GaAlAsBi in I212121, on the lattice of GaAlAsSb | PET-OMAD-S (machine-learned potential) | polycrystalline shear modulus in the Voigt-Reuss-Hill approximation: 27.18 GPa | E_Hill: 71.28 GPa | polycrystalline Poisson's ratio ν (Hill average): 0.311 | aggregate compressional wave velocity V_P: 4.011 km s⁻¹ | transverse sound velocity v_t of the polycrystalline aggregate: 2.101 km s⁻¹ | Debye characteristic temperature from elastic data: 237.2 K
rhombohedral AlBNSb in R3m | PET-OMat-S (machine-learned potential) | elastic tensor component C44: 37.41 GPa
trigonal Hf3Mo2CrN6 in P3m1 | PBE (remark: not the ground state; doubtful: it includes the strain energy of another functional's geometry) | formation energy from the elements: -0.84 eV per atom
hexagonal TlNbC2 in P6_3mc | WC (remark: doubtful: the gap is so narrow that the bands may be inverted) | hole effective mass (harmonic mean over directions): 0.675 m₀
SnZnTe2, two-dimensional structure | PBE | computed band gap: 1.11 eV
trigonal NiAl2 in P-3m1, ε_biax = +1% in the (0001) plane | MEAM (force field) (remark: without LO-TO splitting) | maximum zone-center phonon frequency (no LO-TO splitting): 324 cm^-1
cubic CdSO4 in F-43m, pressurized to 1.5 GPa | PBE0 | computed lowest direct band-gap energy E_dir: 6.102 eV
MnFe3Co2Ni2 in Fmmm | LDA | net magnetization: 2.01 μB per atom
hexagonal WMoCo6 in P-6m2, pressurized to 5 GPa | PBE | computed band gap: 0.00 eV
monoclinic InSe in C2/m, +1.5% biaxial strain in the (010) plane | PBE+D3(BJ) | unit-cell parameter a: 12.07 Å | cell length b: 4.101 Å | cell parameter along the c axis: 4.570 Å | ρ: 6.086 g/cm³ | average nearest-neighbor distance ⟨d_NN⟩: 2.711 Å | shortest In nearest-neighbour distance: 2.711 Å [observed: unstrained InSe (rhombohedral, R3m): density 5.59 g/cm³]
monoclinic TiNbNO3 in P2_1 | PBEsol | V/N: 10.1 Å^3/atom
orthorhombic NbTa5IrPt in Pmm2, ε_biax = +1% in the (100) plane | r2SCAN | unit-cell parameter a: 5.138 Å | cell length b: 5.217 Å | cell parameter along the c axis: 5.188 Å | ρ: 16.54 g/cm³ | average nearest-neighbor distance ⟨d_NN⟩: 2.653 Å | shortest Ta nearest-neighbour distance: 2.563 Å
fluorite-type Al2Cu in Fm-3m, ε_biax = -2% in the (001) plane | r²SCAN+D4 | computed band gap: 0.00 eV [observed: unstrained Al2Cu (Al2Cu type, I4/mcm): band gap 0 eV (a metal, no gap)]
SiO2 in P6322, at 8 GPa | BLYP | V/N: 14.2 Å^3/atom [observed: SiO2 (P3121) at ambient pressure: volume 12.62 Å³/atom (diffraction)]
Ti6AlN7 in C2/m | SevenNet-0 (machine-learned potential) | bulk modulus B_0: 294 GPa
tetragonal TlGaBi2 in P4/mmm, -1.6% axial strain in the [100] direction | PBEsol | computed band gap: 0.00 eV
trigonal CdZnO2 in P3m1, -1% axial strain in the [0001] direction | PBEsol | E(ε) − E(0): 0.532 meV atom⁻¹ | uniaxial stress σ (positive in tension): -1.118 GPa
trigonal InGa2Sb3 in P3m1 | LDA (remark: without LO-TO splitting) | maximum zone-center phonon frequency (no LO-TO splitting): 217 cm^-1
cubic NaF in Pm-3m | r2SCAN | hole effective mass (harmonic mean over directions): 2.532 m₀
trigonal MgCdS2 in P3m1, +1% axial strain along [1-100] at fixed cross-section | PBE | static k value: 8.2
tetragonal TaWC2 in P4/mmm, ε_biax = +0.75% in the (001) plane | RPBE | electronic density of states near the Fermi level (within about 0.2 eV): 0.401 states/eV per atom | Fermi velocity averaged over the Fermi surface: 8.378 10⁵ m/s
cubic MgO in Fm-3m, ε_biax = -0.8% in the (111) plane | PBEsol | V/N: 9.3 Å^3/atom [observed: unstrained MgO (Fm-3m): volume 9.44 Å³/atom (diffraction)]
monoclinic In2GaAlN4 in Cm | PBEsol (remark: doubtful) | static k value: 11.9
tetragonal TiCo2Al in P4/mmm | SevenNet-0 (machine-learned potential) (remark: without LO-TO splitting) | maximum zone-center phonon frequency (no LO-TO splitting): 322 cm^-1
orthorhombic Hf2ZrTiO8 in Pmm2 | PBEsol | V/N: 10.6 Å^3/atom
trigonal Si8C7Ge in P3m1 | GFN1-xTB (tight binding) | V/N: 12.8 Å^3/atom
tetragonal Eu2SnTiO6 in P4/mmm | HSE06 | highest spin moment of any atom: 6.700 μ_B
HfZrTi2O8 in Pm, -2% uniaxial strain along [001] | MACE-MPA-0+D3(BJ) (machine-learned potential) | V/N: 19.1 Å^3/atom
orthorhombic Pb2TiSnO6 in Pmm2, ε_biax = -0.75% in the (001) plane | PBEsol | unit-cell parameter a: 3.968 Å | cell length b: 7.876 Å | cell parameter along the c axis: 4.191 Å | ρ: 8.583 g/cm³ | average nearest-neighbor distance ⟨d_NN⟩: 2.044 Å | shortest Pb nearest-neighbour distance: 2.499 Å
monoclinic LiGaS2 in P2_1, +1.2% axial strain in the [100] direction | PBEsol | unit-cell parameter a: 6.620 Å | cell length b: 6.181 Å | cell parameter along the c axis: 7.973 Å | ρ: 2.866 g/cm³ | average nearest-neighbor distance ⟨d_NN⟩: 2.284 Å | shortest Ga nearest-neighbour distance: 2.204 Å [observed: unstrained LiGaS2 (Pna21): density 2.94 g/cm³ (calculated X-ray density)]
rhombohedral SnSi3 in R3m | r2SCAN | ρ: 3.581 g/cm³ | average nearest-neighbor distance ⟨d_NN⟩: 2.417 Å | unit-cell parameter a: 4.046 Å | cell parameter along the c axis: 19.92 Å | mean distance between the tin site and the 4 closest atoms: 2.549 Å
B4 ZnO | LDA | V/N: 11.4 Å^3/atom [observed: volume 11.90 Å³/atom (293 K, diffraction)]